Computed values

formula & space group & theory & compression modulus [GPa] & measured \\
\hline
Co2AlSn & Fm-3m & r2SCAN meta-GGA & 171 & - \\
intermetallic VNiGa & P6₃/mmc & r2SCAN meta-GGA & 157 & - \\
intermetallic Ta₃W₂ & I4/mmm & r2SCAN meta-GGA & 242 & Ta0.6W0.4 (alloy, Im-3m): bulk modulus 237.9 GPa (298 K, ultrasonic pulse superposition) \\
HfSb (hafnium antimonide) & P2₁3 & r²SCAN+rVV10 & 121 & - \\
InGaSnO₅ (indium gallium tin oxide) & P2/m & r²SCAN+rVV10 & 160 & - \\
MgRhIn4 & I4/mcm & r2SCAN meta-GGA & 71 & - \\
intermetallic Pr₂CuAg & P4/mmm & r2SCAN meta-GGA & 60 & - \\
Zn4TeSe3 & Pmm2 & r²SCAN+rVV10 & 63 & - \\
Cd1 Ga4 S1 Sb4 & I-4 & r2SCAN meta-GGA & 51 & - \\
PrNiGe (praseodymium nickel germanide) & Pnma & r2SCAN meta-GGA & 71 & - \\
C2 Si1 Zr3 & P6₃/mmc & r2SCAN meta-GGA & 175 & - \\
NaFe(SeO3)2 & Pna21 & r²SCAN+U & 47 & - \\
Sb2 Se1 Y3 & Immm & r2SCAN meta-GGA & 69 & - \\
4H-SiC & - & r2SCAN meta-GGA & 228 & bulk modulus 220 GPa (4H, 300 K) \\
beta-Na₂U₂O₇ & - & r2SCAN meta-GGA & 71 & - \\
InHf₆N₃ (indium hafnium nitride) & P2₁/m & DFT (PBEsol) & 166 & - \\
Li₂Ni₂C (lithium nickel carbide) & P4/mmm & r²SCAN+rVV10 & 111 & - \\
La₃Ir₃O₁₁ (lanthanum iridium oxide) & Pn-3 & r2SCAN meta-GGA & 161 & - \\
intermetallic LaMg₃Ag₂ & P6/mmm & r²SCAN+rVV10 & 56 & - \\
DyBiBr₆ (dysprosium bismuth bromide) & R3 & r²SCAN+rVV10 & 12 & - \\
intermetallic Mg₁₇CdAl₁₁ & Cm & r2SCAN meta-GGA & 54 & - \\
intermetallic La₂Al₁₇ & R-3m & r2SCAN meta-GGA & 81 & - \\
intermetallic YCu₂Ga₂ & P4/nmm & r2SCAN meta-GGA & 105 & - \\
PdSb7Te16F48 & P1 & r²SCAN+rVV10 & 23 & - \\